| Compound | Symmetry | Case | Method | Volume [Å³/atom] | measured |
|---|---|---|---|---|---|
| CsAgF6 | Pa-3 | - | r²SCAN | 18.1 | - |
| NiGe6 | P-3m1 | no spin | r²SCAN | 20.4 | - |
| monoclinic Y2ZnGeO6 | C2/c | - | r²SCAN | 13.5 | - |
| ZnGaSe2 | Pmn21 | - | r2SCAN+rVV10 | 23.5 | - |
| Mg5V3O8 | R-3m | - | r2SCAN+U | 9.6 | - |
| tetragonal MgPdC | P4/mmm | - | r²SCAN | 14.2 | - |
| orthorhombic Pd8Si | Pmmn | - | r²SCAN | 15.1 | - |
| tetragonal HfZr2C | I4/mmm | - | r²SCAN | 18.3 | - |
| orthorhombic Ca4TiAs4 | P2_12_12_1 | - | r²SCAN | 25.1 | - |
| orthorhombic Pb7Ti3O20 | Cmmm | - | r2SCAN+U+rVV10 | 12.8 | - |
| SrAg2As2O7 | P1 | - | r²SCAN | 14.3 | - |
| rhombohedral Mn8Si | R-3 | - | r²SCAN | 14.2 | - |
| orthorhombic BaSr3Pt5 | Cmcm | - | r²SCAN | 26.6 | - |
| GeSi2N4 | P21/m | - | r2SCAN+rVV10 | 11.0 | - |
| CuCo3O4 | Cmcm | - | r2SCAN+U | 9.8 | - |
| orthorhombic Y12Fe2Ni2CuPb | Immm | - | r²SCAN | 25.5 | - |
| hexagonal WFeSi2 | P-6m2 | - | r²SCAN | 13.4 | - |
| MoO2 | Fm-3m | - | r2SCAN+U | 10.0 | MoO2 (P21/c): volume = 10.96 Å³/atom (diffraction) |
| NaCuMnGeO4 | Pc | - | r2SCAN+U | 13.0 | - |
| GeMo2O8 | C2/m | no spin | r2SCAN+U | 14.6 | - |
| orthorhombic Zn2HfGeO6 | Pbca | - | r²SCAN | 12.7 | - |
| ScRh3Ge | P4/nmm | - | r²SCAN | 15.7 | - |
| α-gallium oxide | R-3c | - | r2SCAN+U | 9.6 | Ga2O3 (C2/m): volume = 10.44 Å³/atom (273 K, diffraction) |
| Li3AlN2 | Ia-3 | - | r²SCAN | 8.7 | volume = 8.87 Å³/atom (diffraction) |